Calculated properties

## orthorhombic SnAsSe in Pnna
r²SCAN+D3(BJ) results
formation enthalpy: -0.2 eV/atom

## Ga2Si2O7 in C2/m
LDA results
computed smallest direct gap: 3.782 eV

## orthorhombic H₅NBr₂ in Imm2
rVV10 results
bulk modulus: 15 GPa

## cubic ZnY₂O₄ in Fd3̄m
PBEsol results
ε(0): 18

## trigonal Ga₃SbTe₂ in P3̄m1
PBEsol results
lowest q = 0 optical phonon frequency ν_opt (minus sign if imaginary): 59.12 cm-1
ρ_ab (phonon-limited, 300 K): 16.93 micro-ohm cm
300 K lattice-scattering resistivity along c: 15.73 micro-ohm cm
electron-phonon coupling strength λ: 0.663
electronic mean free path ℓ at room temperature: 8.219 nm

## tetragonal Mg₄LaAl₃ in P4/mmm
HSE06 results
computed band-gap energy: 0.0 eV

## wurtzite CdO in P63mc, +3% biaxial strain in the (10-10) plane
r²SCAN+D4 results
cell volume per atom: 16 Å^3/atom
experiment: unstrained CdO (Fm-3m): volume = 12.94 Å³/atom (diffraction)

## rhombohedral Ba₂Al₃Ag in R3̄m
SevenNet-l3i5 (machine-learned potential) results
cell volume per atom: 27 Å^3/atom

## YSc4GaN6 in Pmmm
r2SCAN results
computed band-gap energy: 0.7 eV

## tetragonal Hf₄C₃N in P4/mmm
PBEsol results
C33: 550.3 GPa
C44: 187.8 GPa
Poisson's ratio (Voigt–Reuss–Hill average): 0.191
longitudinal sound speed in the polycrystalline material: 6.319 km/s
polycrystalline transverse sound velocity: 3.908 km/s
θ_D from elastic constants: 559.9 K

## hcp gold, started as hcp
GW (G0W0 from PBE) results
DOS within ~0.2 eV of E_F: 0.283 states/eV per atom
average Fermi velocity: 13.73 10⁵ m/s

## GaB2As3 in Imm2
MS-PBEl results
computed smallest direct gap: 1.075 eV

## monoclinic ordered CaTiSn₀.₅Si₀.₅O₅ in C2, +2.25% biaxial strain in the (010) plane
PET-OMAD-S (machine-learned potential) results
lowest q = 0 optical phonon frequency ν_opt (minus sign if imaginary): -192.7 cm-1

## ZnHgSnGeP4 in I-4
PBEsol results
formation enthalpy: -0.1 eV/atom

## orthorhombic VAu₂ in Immm
vdW-DF-cx results
remark: not the ground state; doubtful: it relaxed to a cell whose proportions differ from the given one's by over 8%
net magnetic moment μ: 0.6 μ_B/atom

## Mg3Y3Zn2Al in P-62m
HSEsol results
DOS within ~0.2 eV of E_F: 0.384 states/eV per atom

## tetragonal magnesium oxide in P4₂/mnm
evGW0@r²SCAN results
computed band-gap energy: 6.2 eV
experiment: MgO (phase not stated): band gap = 7.8 eV (bulk value, approximate)

## θ-Al2Cu in I4/mcm
HSE06 results
DOS within ~0.2 eV of E_F: 0.271 states/eV per atom

## tetragonal Ti₄C₅ in I4/m, on the lattice of Ti4N5
PET-OMat-S (machine-learned potential) results
lowest q = 0 optical phonon frequency ν_opt (minus sign if imaginary): -264.1 cm-1

## beta-CdP2 in P43212
r2SCAN results
lowest q = 0 optical phonon frequency ν_opt (minus sign if imaginary): 39.79 cm-1
ε_∞ (isotropic average): 8.875
direction-averaged n(0): 2.979
experiment: refractive index = 3.422 (single crystal, at 632.8 nm, in the basal plane, 293 K); CdP2 (tetragonal): electronic permittivity = 7.7 (single crystal, along c, 300 K, infrared reflectivity oscillator fit)

## fcc platinum, +3% uniaxial strain along [001], other dimensions held
r2SCAN results
electrical resistivity at 300 K: 13 micro-ohm cm
experiment: unstrained Pt (face-centered cubic, Fm-3m): resistivity = 10.6 μΩ cm

## triclinic OsSi₄P₄ in P1, +1.5% uniaxial strain along [010]
PBEsol results
remark: without LO-TO splitting
maximum zone-center phonon frequency (no LO-TO splitting): 513 cm-1

## cubic TaNiSi in F4̄3m, at 20 GPa
PBEsol results
DOS within ~0.2 eV of E_F: 0.681 states/eV per atom
average Fermi velocity: 4.077 10⁵ m/s
free-carrier plasma energy averaged over all directions: 5.063 eV
bulk resistivity × MFP, directional mean: 8.625 10⁻¹⁶ Ω m²

## orthorhombic tantalum pentoxide in Cmmm
optPBE-vdW results
cell volume per atom: 14 Å^3/atom
experiment: Ta2O5 (Pmmm): volume = 12.73 Å³/atom (diffraction)